Calculated properties

Formula & Symmetry & Case & Functional & Remark & Result & experiment \\
\hline
Hf$_2$MnN$_{12}$Nb$_2$Ti$_7$ & Cm, no. 8 & two dopants in close proximity & HSE06 & - & net spin moment of the cell 8.162 μB; largest spin moment on one atom 4.144 μB & - \\
Br$_2$HTl & I4/mcm, no. 140 & (100) facet, 11.0 Å thick film & TASK & - & electron affinity 2.05 eV & - \\
Ruddlesden–Popper Sr3Ti2O7 & I4/mmm & - & GW (G0W0 from HSE06) & - & theoretical widest gap near the Fermi level 3.798 eV; theoretical gap between filled and empty levels 3.798 eV & band gap = 3.44 eV (powder, 295 K, diffuse reflectance) \\
Cu6MnO8 & I4/mmm & Li substituting for Cu, 1 in 12 & PBEsol+DMFT & - & largest lasting moment of a d shell in the paramagnet 3.892 μB; largest instantaneous moment of a d shell 3.984 μB & - \\
Sn$_3$Sr$_2$Zn$_5$ & P4mm, no. 99 & - & LDA & - & density of states within about 0.4 eV of the Fermi level 0.291 states/eV per atom & - \\
Zr5Pb3 & P63/mcm & neutral H interstitial, 32-atom cell & v2-sregTM & - & density of states within about 0.4 eV of the Fermi level 0.750 states/eV per atom & - \\
YNbSi & I4/mmm & - & LDA & doubtful: it includes the strain energy of another functional's geometry & formation energy -0.64 eV per atom & - \\
CrMnO$_4$ & Cmcm, no. 63 & - & r2SCAN & not the ground state & largest spin moment on one atom 3.961 μB & - \\
C$_3$Si$_7$ & Cm, no. 8 & Sb$_{Si}$ center (site 4 of 7), 1/21 substitution & PBEsol & - & density of states within about 0.4 eV of the Fermi level 0.146 states/eV per atom & - \\
AlAs$_4$In$_5$P$_2$ & P3m1, no. 156 & Sb$_{P}$ center (next to 3 Al and 1 In), 1/8 substitution & PET-OMAD-S (machine-learned potential) & - & substitution energy 0.34 eV & - \\
LaY3In2 & - & (110) film, about 9 Å thick ({10-10} on the underlying hexagonal axes), with Al for the outermost In & HSE06 & - & theoretical band gap 0.00 eV & - \\
Al$_2$Ga$_4$N$_5$P & R3, no. 146 & O$_{N}$ center (site 3 of 3), 1/10 substitution & PBEsol & doubtful: the moment doesn't fit the electron count, so bands are partly filled on this k-mesh & theoretical widest gap near the Fermi level 1.096 eV; theoretical gap between filled and empty levels 0.000 eV & - \\
Ag$_2$GeHgS$_3$Te & Cm, no. 8 & (010) facet, 8.0 Å thick film & r2SCAN+D3(BJ) & - & surface energy 0.39 J/m² & - \\
Ga$_2$OY$_4$ & I4/mmm, no. 139 & (100) facet, 4.5 Å thick film & HSE06 & - & theoretical smallest direct gap 0.257 eV & - \\
Ag3SnSb & P21/m & - & AM05 & - & theoretical band gap 0.00 eV & - \\
CuInMgPt & F$\bar{4}$3m, no. 216 & (110) facet, 4.5 Å thick film & HSE06 & - & density of states within about 0.2 eV of the Fermi level 0.431 states/eV per atom & - \\
MnSe$_4$Sn & P$\bar{1}$, no. 2 & - & r2SCAN+rVV10 & - & density of states within about 0.4 eV of the Fermi level 0.233 states/eV per atom; spin polarisation near the Fermi level 33.52 %; shear modulus (Hill average) 17.83 GPa; Young's modulus (Hill average) 45.54 GPa; largest spin moment on one atom 3.439 μB; Poisson's ratio (Hill average) 0.277 & - \\
MgLa2GeO6 & R-3 & As substituting for O, 1 in 18 & optB88-vdW & doubtful: it includes the strain energy of another functional's geometry & substitution energy 8.00 eV & - \\
CaGa$_{11}$Pd & P$\bar{1}$, no. 2 & neutral V$_{Ga}$ center (12-fold site), 26 atoms per supercell & HSE06 & - & density of states within about 0.4 eV of the Fermi level 0.302 states/eV per atom & - \\
hexagonal titanium diboride & - & Nb$_{Ti}$ center, doped with 12.5% niobium & vdW-DF-C09 & - & density of states within about 0.4 eV of the Fermi level 0.176 states/eV per atom & - \\
C$_3$V$_4$ & R$\bar{3}$m, no. 166 & (11$\bar{2}$0) facet, 4.3 Å thick film & SevenNet-0 (machine-learned potential) & - & surface energy 3.16 J/m² & - \\
Rh$_4$Sr$_3$Zn$_2$ & - & (001)-oriented slab, around 8 Å in thickness, indices relative to the ordered structure's axes, outermost Rh exchanged for Pd & r2SCAN & doubtful & density of states within about 0.2 eV of the Fermi level 0.718 states/eV per atom & - \\
geikielite (magnesium titanate) & R$\bar{3}$, no. 148 & Bi$_{Mg}$ center, 1/8 substitution & r2SCAN & - & lattice constant a 5.119 Å; lattice constant c 14.04 Å; mean distance from the doped site to its 6 nearest neighbours 2.303 Å; change in volume per atom 3.818 % & - \\
CrRh$_2$Sn & P4/mmm, no. 123 & - & PBEsol+DMFT & - & largest lasting moment of a d shell in the paramagnet 3.849 μB; largest instantaneous moment of a d shell 4.020 μB & - \\